DFT results

## PtI2Br2 (Cmmm)
r2SCAN+rVV10 results
density: 6.76 g/cm³
energy above competing phases: -16 meV/atom
cohesive energy: 2.66 eV/atom

## tricopper silicide (Pmmn)
r2SCAN+rVV10 results
net moment: 0.00 μB per atom

## Ca3Ag4Au3 (Pnma)
r2SCAN meta-GGA results
energy of formation: -0.48 eV per atom

## Ag2RhCO2F6 (P-1), start: HSE06
spin-polarised G₀W₀@HSE06 results
margin from the conduction edge up to the lowest empty d level by G0W0 from HSE06: 0.00 eV

## FeScSb2O6 (P2_1/c)
r2SCAN+U+rVV10 results
computed band gap: 1.12 eV

## Y3Fe4Ni2Ge6 (I4/mmm)
DFT (PBEsol) results
net moment: 0.00 μB per atom

## manganese molybdate (Cc)
r2SCAN+U results
energy of formation: -1.98 eV per atom
expt.: MnMoO4 (C2/m): formation enthalpy -1192 kJ/mol (298 K)

## Cu3MoO6 (R3c)
r2SCAN meta-GGA results
net moment: 0.10 μB per atom

## tetratitanium heptoxide (P1)
r2SCAN+U results
net moment: 0.00 μB per atom

## CoAl2 (Cmmm), without spin polarization
r2SCAN meta-GGA results
density: 4.88 g/cm³
cohesive energy: 4.19 eV/atom
states at Fermi level: 0.393 per eV per atom

## MnPdF4 (R-3)
r2SCAN+U results
density: 5.34 g/cm³
energy above competing phases: 22 meV/atom

## V4MnFe3 (P-4m2)
r2SCAN meta-GGA results
largest atomic moment: 2.88 μB
magnetisation: 0.82 T
size of the spin polarisation at Fermi level: 31 %
lead of parallel spins over the best other order: 39 meV per magnetic atom

## γ-copper pyrovanadate
r2SCAN+U results
net moment per magnetic atom with spins free to turn: 0.00 μB

## K8SrCaW4ReO20(AsO4) (P1)
r2SCAN meta-GGA results
density: 4.01 g/cm³
energy above competing phases: 34 meV/atom
cohesive energy: 5.38 eV/atom

## selenium dibromide (P4_2/mnm)
HSE06 hybrid DFT results
computed least direct gap: 1.89 eV

## ReMnGe2 (P21)
r2SCAN meta-GGA results
density: 11.10 g/cm³
energy above competing phases: 88 meV/atom
cohesive energy: 4.62 eV/atom
states at Fermi level: 0.46 per eV per atom

## Co2Al2S5 (Pc)
r2SCAN+rVV10 results
largest atomic moment: 2.23 μB
magnetisation: 0.00 T
lead of parallel spins over the best other order: -173 meV per magnetic atom

## MgVSiO4 (Imma)
r2SCAN+U results
energy of formation: -2.85 eV per atom

## Y12Fe2Ni2CuPb (Immm)
r2SCAN meta-GGA results
bulk modulus: 55 GPa

## NiAuTe (I4/mmm)
r2SCAN+rVV10 results
density: 11.17 g/cm³
energy above competing phases: 223 meV/atom
cohesive energy: 3.66 eV/atom
states at Fermi level: 0.54 per eV per atom

## CoBe4Al (F-43m)
r2SCAN meta-GGA results
energy of formation: -0.33 eV per atom

## ZrTiO4 (P2/c)
r2SCAN, harmonic results
lowest optical phonon at Γ (negative if imaginary) by r2SCAN: 112 cm⁻¹
highest phonon at Γ without the LO shift by r2SCAN: 814 cm⁻¹
lowest phonon among the waves that double the cell (negative if imaginary) by r2SCAN: 52 cm⁻¹
most imaginary phonon (negative, or 0 if there is none) by r2SCAN: 0 cm⁻¹
top of the phonon spectrum by r2SCAN: 843 cm⁻¹
mean phonon frequency by r2SCAN: 373 cm⁻¹
expt.: ZrTiO4 (alloy, Pbcn): highest zone-centre phonon 799 cm⁻¹ (Raman spectroscopy)

## NdZn11 (Pm-3m)
r2SCAN meta-GGA results
energy of formation: -0.24 eV per atom

## Ti2NiGe2 (P6_3/mmc)
r2SCAN meta-GGA results
density: 6.53 g/cm³
energy above competing phases: 283 meV/atom
cohesive energy: 4.79 eV/atom
states at Fermi level: 0.31 per eV per atom